Calculated properties

Mg3ZrTi2N6 (C2/m) by PET-OMAD-S (machine-learned potential) -> bulk elastic modulus 195 GPa
Cd₃SSeTe (C222₁) by SevenNet-l3i5+D3(BJ) (machine-learned potential) -> bulk elastic modulus 49 GPa
CdP2 (Pna21) by HSE06 -> calculated electronic band gap 2.10 eV [expt.: CdP2 (P43212): band gap = 2.06 eV (single crystal, 300 K)]
BaCu₂O₂ (I4₁/amd), at 6 GPa by LAK -> calculated electronic band gap 1.79 eV
Cs₂MgPbSe₄ (I-42m), on the lattice of Cs2MgPbTe4 by PBEsol+D3 -> lowest zone-center optical phonon frequency (negative if imaginary) 34.56 cm⁻¹
MgRu₂Sc₃ (P4/mmm) by r2SCAN -> volume per atom 18.9 Å3/atom
AuGa₃Mg₃Pt₂ (P-62m) by r2SCAN -> enthalpy of formation -0.62 eV/atom
ordered AgAl₀.₅Ga₀.₅S₀.₅Se₁.₅ (P1) by r2SCAN -> electron band mass 0.16 m_0
CaCu5-type Pt₅Sr by PBEsol -> calculated electronic band gap 0.00 eV
As₂B₃InSb₂ (P-4m2) by MS0 -> volume per atom 19.2 Å3/atom
CNiV (P-62m), on the lattice of TiNiC by r2SCAN+rVV10 -> DOS within ~0.2 eV of EF 0.583 states/eV per atom, spin polarisation in the vicinity of the Fermi level 39.25 %, largest atomic spin magnetic moment 0.534 Bohr magnetons
Ag₂BaGe₃ (P6/mmm) by PET-OMat-S (machine-learned potential) -> polycrystalline shear modulus in the Voigt-Reuss-Hill approximation 21.77 GPa, aggregate Young's modulus Y (VRH) 57.58 GPa, elastic stiffness coefficient c11 82.50 GPa, elastic stiffness coefficient c12 39.65 GPa, elastic stiffness coefficient c13 33.72 GPa, elastic stiffness coefficient c33 109.8 GPa
Ga₅Mg₂Zn (Cmmm) by PBEsol -> enthalpy of formation -0.08 eV/atom
AgBaScSe₃ (Cmcm) by DD-RSH-CAM -> calculated electronic band gap 2.17 eV
AgCd₂Ga (R3m) by PBEsol -> lowest zone-center optical phonon frequency (negative if imaginary) 47.00 cm⁻¹
AuLuPd₂ (C2/m) by HSE12s -> calculated electronic band gap 0.00 eV
MgHgS2 (Pmn21) by HSE06 -> enthalpy of formation -0.91 eV/atom
Al₃RhSc₃Sn₂ (P-62m) by HSE06 (remark: doubtful: it includes the strain energy of another functional's geometry) -> enthalpy of formation -0.83 eV/atom
NbPt2Se3Te3 (P3m1) by HSE12+SOC -> calculated electronic band gap 0.00 eV
Li2AcInSe3S (Cm) by r2SCAN -> theoretical density 5.287 g/cm³, mean distance to the closest neighbouring atom 2.592 Å, a-axis lattice constant 8.012 Å, lattice constant b 9.983 Å, lattice parameter c 6.321 Å, lattice parameter β (conventional cell) 129.1 degrees
Rb2MgC2O6 (R-3m) by DD-RSH-CAM -> calculated minimum direct band gap 9.335 eV
ordered BeSiP₁.₅As₀.₅ (C2) by PBEsol (remark: doubtful) -> total (electronic + ionic) dielectric constant 11.1
CuRu₄Ta₃ (Pmmm) by LDA -> DOS within ~0.2 eV of EF 0.346 states/eV per atom
Cs2Cd2BrCl5 (Cm) by r2SCAN -> volume per atom 30.1 Å3/atom
MgS (P4₂/mnm), +2% biaxial strain in the (110) plane, other dimensions held by mBJ -> calculated electronic band gap 4.85 eV
FH₂K₃ (Immm), at 4.5 GPa by PBEsol -> total (electronic + ionic) dielectric constant 5.5
W6GeSi (Pm-3) by SevenNet-0 (machine-learned potential) -> volume per atom 15.5 Å3/atom
MoTe₆TiZr (R3) by rVV10 -> DOS within ~0.4 eV of EF 0.572 states/eV per atom, spin polarisation in the vicinity of the Fermi level 1.09 %, polycrystalline shear modulus in the Voigt-Reuss-Hill approximation 18.03 GPa, aggregate Young's modulus Y (VRH) 45.38 GPa, maximum zone-centre phonon frequency ω_max of the modelled cell 233.6 cm⁻¹, largest atomic spin magnetic moment 1.284 Bohr magnetons
AuPt₃Zn₄ (P4/mmm) by MS-B86bl -> DOS within ~0.2 eV of EF 0.246 states/eV per atom
GaMgSc (P6₃/mmc) by HSE06 -> calculated electronic band gap 0.00 eV
η-Ti3N2 (R-3m), at 10 GPa by MACE-MPA-0 (machine-learned potential) -> volume per atom 10.8 Å3/atom
Mo₆Ti (R-3m) by r2SCAN+D3(BJ) -> volume per atom 15.4 Å3/atom